Task: estimate the DFT-PBE result for AuCuSn8 (C222).
Answer: average volume per atom 25.5 A^3/atom

Q: What does PET-OMat-S (machine-learned potential) give for orthorhombic GePdPtSi (Pmn2<sub>1</sub>)?
A: The average volume per atom is 16.0 A^3/atom.

Task: estimate the revPBE result for orthorhombic Si<sub>4</sub>TiV (Amm2).
Answer: average volume per atom 13.9 A^3/atom

Q: What does DFT-PBE give for In4AlP5 (I-4)?
A: The average volume per atom is 25.2 A^3/atom.

Q: What does DFT-PBEsol give for orthorhombic Au<sub>2</sub>InSn (Pmn2<sub>1</sub>)?
A: The average volume per atom is 21.3 A^3/atom.

Task: estimate the DFT-PBEsol result for hexagonal ordered Hf<sub>0.5</sub>Zr<sub>0.5</sub>N (P-6m2).
Answer: average volume per atom 11.6 A^3/atom

Task: estimate the DFT-r2SCAN result for monoclinic GeO<sub>7</sub>Sc<sub>2</sub>Si (Cm).
Answer: average volume per atom 12.0 A^3/atom

Q: What does DFT-PBE give for O3-NaCoO2 (R-3m)?
A: The average volume per atom is 9.7 A^3/atom.

In experiments on Sn (Fd-3m), the volume is 34.19 Å³/atom (diffraction).
Q: What does DFT-PBE give for α-Sn (Fd-3m)?
A: The average volume per atom is 37.2 A^3/atom.

Task: estimate the DFT-PBEsol result for trigonal Mo<sub>2</sub>O<sub>9</sub>W (P-3m1).
Answer: average volume per atom 13.7 A^3/atom

Q: What does DFT-r2SCAN give for YThN2 (P4/mmm)?
A: The average volume per atom is 16.1 A^3/atom.

Task: estimate the MACE-MPA-0+D3(BJ) (machine-learned potential) result for monoclinic Mo<sub>2</sub>S<sub>3</sub>Se<sub>3</sub>W (Cm).
Answer: average volume per atom 18.9 A^3/atom